{"formula": "orthorhombic CCaCo₂O", "sg": "Fmmm", "case": "4 GPa", "xc": "GGA-PBE", "lattice constant a [Å]": 7.276, "lattice constant b [Å]": 8.604, "lattice constant c [Å]": 8.735, "density [g/cm³]": 4.518, "mean distance to the nearest neighbour [Å]": 1.984, "shortest distance from Ca to its first shell of neighbours [Å]": 2.911}
{"formula": "PbCrSn", "sg": "C222", "xc": "GGA-PBE", "lattice constant a [Å]": 5.837, "lattice constant b [Å]": 10.07, "lattice constant c [Å]": 14.09}
{"formula": "tetragonal PbS₂Zn", "sg": "P4/nmm", "case": "2 GPa", "xc": "r2SCAN+rVV10", "lattice constant a [Å]": 4.808, "lattice constant c [Å]": 7.968, "density [g/cm³]": 6.072, "mean distance to the nearest neighbour [Å]": 2.585, "mean distance from the Pb site to its 5 nearest neighbours [Å]": 2.790}
{"formula": "wurtzite InSb", "case": "input structure: wurtzite (B4)", "xc": "GGA-PBE", "lattice constant a [Å]": 4.681, "lattice constant c [Å]": 7.699, "density [g/cm³]": 5.378, "mean distance to the nearest neighbour [Å]": 2.871, "shortest distance from In to another atom [Å]": 2.871, "measured": "InSb (P63mc): a = 4.571, c = 7.522 Å (nanostructure, X-ray diffraction); InSb (cubic -43m, F-43m): density = 5770 kg/m³"}
{"formula": "trigonal MnOTeZn", "sg": "P3m1", "case": "biaxial ε_∥ = -1%, (0001) plane", "xc": "GGA-PBE", "lattice constant a [Å]": 3.872, "lattice constant c [Å]": 6.300, "density [g/cm³]": 5.357, "mean distance to the nearest neighbour [Å]": 2.188, "shortest distance from Te to its first shell of neighbours [Å]": 2.566, "longest distance from Te to its first shell of neighbours [Å]": 2.802}
{"formula": "trigonal Al₃AsP₂", "sg": "P3m1", "case": "[0001] axis strained uniaxially by -0.5%", "xc": "GGA-PBEsol", "lattice constant a [Å]": 3.922, "lattice constant c [Å]": 9.547, "density [g/cm³]": 2.844, "mean distance to the nearest neighbour [Å]": 2.378, "shortest distance from P to its first shell of neighbours [Å]": 2.363, "longest distance from P to its first shell of neighbours [Å]": 2.387}
{"formula": "cubic CaLi₂", "sg": "Fd-3m", "xc": "LDA", "lattice constant a [Å]": 8.499, "density [g/cm³]": 1.168, "mean distance to the nearest neighbour [Å]": 3.178, "measured": "a = 8.856 Å (diffraction)"}
{"formula": "LaNi2SnSi", "sg": "I4mm", "xc": "GGA-PBE", "lattice constant a [Å]": 4.280, "lattice constant c [Å]": 10.22, "density [g/cm³]": 7.148, "mean distance to the nearest neighbour [Å]": 2.538}
{"formula": "CdB2CGe", "sg": "Ima2", "case": "at 9 GPa", "xc": "GGA-PBEsol", "lattice constant a [Å]": 7.128, "lattice constant b [Å]": 6.424, "lattice constant c [Å]": 5.359, "density [g/cm³]": 5.919, "mean distance to the nearest neighbour [Å]": 1.800}
{"formula": "monoclinic Ge₂N₄Sn", "sg": "Pm", "case": "[100] axis strained uniaxially by -1.5%", "xc": "GGA-PBE", "lattice constant a [Å]": 8.146, "lattice constant b [Å]": 3.229, "lattice constant c [Å]": 8.341, "density [g/cm³]": 5.466, "mean distance to the nearest neighbour [Å]": 1.892, "shortest distance from Sn to its first shell of neighbours [Å]": 1.990}
{"formula": "tetragonal LaO₂STi", "sg": "P4/mmm", "xc": "GGA-PBE", "lattice constant a [Å]": 4.000, "lattice constant c [Å]": 4.796, "density [g/cm³]": 5.427, "mean distance to the nearest neighbour [Å]": 2.245}
{"formula": "TaNbO5", "sg": "P21/m", "case": "at 8 GPa", "xc": "GGA-PBEsol", "lattice constant a [Å]": 3.855, "lattice constant b [Å]": 3.783, "lattice constant c [Å]": 12.78, "density [g/cm³]": 6.304, "mean distance to the nearest neighbour [Å]": 1.872}
{"formula": "trigonal ReSe₃TeW", "sg": "P3m1", "case": "6 GPa", "xc": "r2SCAN+D3(BJ)", "lattice constant a [Å]": 3.338, "lattice constant c [Å]": 12.35, "density [g/cm³]": 10.23, "mean distance to the nearest neighbour [Å]": 2.532, "mean distance from the W site to its 6 nearest neighbours [Å]": 2.604}
{"formula": "orthorhombic Ge₇Si", "sg": "Amm2", "case": "[010] axis strained uniaxially by +1%", "xc": "GGA-PBE", "lattice constant a [Å]": 4.054, "lattice constant b [Å]": 8.190, "lattice constant c [Å]": 11.39, "density [g/cm³]": 4.711, "mean distance to the nearest neighbour [Å]": 2.471, "shortest distance from Ge to its first shell of neighbours [Å]": 2.456}
{"formula": "Mn3AlC", "sg": "Pm-3m", "case": "spins ferromagnetic", "xc": "GGA-PBE", "lattice constant a [Å]": 3.808, "density [g/cm³]": 6.129, "mean distance to the nearest neighbour [Å]": 2.062, "measured": "Mn3AlC (Pm-3m): a = 3.869 Å (powder, X-ray diffraction)"}
{"formula": "tetragonal BaTiO3", "sg": "P4mm", "xc": "GGA-PBEsol", "lattice constant a [Å]": 3.967, "lattice constant c [Å]": 4.070, "density [g/cm³]": 6.045, "mean distance to the nearest neighbour [Å]": 2.089, "shortest distance from Ti to another atom [Å]": 1.839, "measured": "a = 3.995, c = 4.033 Å (tetragonal perovskite, powder, XRD Rietveld refinement), density = 6.017 g/cm³ (theoretical (fully dense) density)"}
{"formula": "orthorhombic Ba₂Ge₄Ir₄Mn", "sg": "Cmcm", "xc": "GGA-PBE", "lattice constant a [Å]": 11.30, "lattice constant b [Å]": 7.050, "lattice constant c [Å]": 11.61}
{"formula": "Co2GeSi", "sg": "P21", "xc": "GGA-PBE", "lattice constant a [Å]": 4.535, "lattice constant b [Å]": 4.537, "lattice constant c [Å]": 4.551, "density [g/cm³]": 7.752, "mean distance to the nearest neighbour [Å]": 2.345, "β of the conventional cell [°]": 90.61}
{"formula": "trigonal C₃NbTa₂", "sg": "P-3m1", "case": "3 GPa", "xc": "GGA-PBE", "lattice constant a [Å]": 3.159, "lattice constant c [Å]": 7.734, "density [g/cm³]": 12.20, "mean distance to the nearest neighbour [Å]": 2.226, "shortest distance from Nb to its first shell of neighbours [Å]": 2.242, "longest distance from Nb to its first shell of neighbours [Å]": 2.242}
{"formula": "monoclinic MgO₂Zn", "sg": "Cm", "xc": "GGA-PBE", "lattice constant a [Å]": 11.87, "lattice constant b [Å]": 3.303, "lattice constant c [Å]": 5.677, "density [g/cm³]": 4.117, "mean distance to the nearest neighbour [Å]": 1.989, "β of the conventional cell [°]": 118.1}
{"formula": "tetragonal Fe₂MnNi₃", "sg": "P4/mmm", "xc": "LDA", "lattice constant a [Å]": 2.392, "lattice constant c [Å]": 10.66, "density [g/cm³]": 9.332, "mean distance to the nearest neighbour [Å]": 2.392, "shortest distance from Fe to its first shell of neighbours [Å]": 2.392, "longest distance from Fe to its first shell of neighbours [Å]": 2.472}
{"formula": "tetragonal Na₃S₂Se", "sg": "P4/mmm", "xc": "GGA-PBE", "lattice constant a [Å]": 3.147, "lattice constant c [Å]": 12.14, "density [g/cm³]": 2.929, "mean distance to the nearest neighbour [Å]": 2.949}
{"formula": "MgCdZn2O4", "sg": "Pm", "case": "+1% biaxial strain in the (100) plane", "xc": "GGA-PBE", "lattice constant a [Å]": 4.661, "lattice constant b [Å]": 3.378, "lattice constant c [Å]": 6.814, "density [g/cm³]": 5.131, "mean distance to the nearest neighbour [Å]": 2.027, "shortest distance from Zn to its first shell of neighbours [Å]": 2.002}
{"formula": "trigonal CaMoO₆Ti", "sg": "P312", "xc": "GGA-PBEsol", "lattice constant a [Å]": 5.099, "lattice constant c [Å]": 4.984, "density [g/cm³]": 4.141, "mean distance to the nearest neighbour [Å]": 1.968}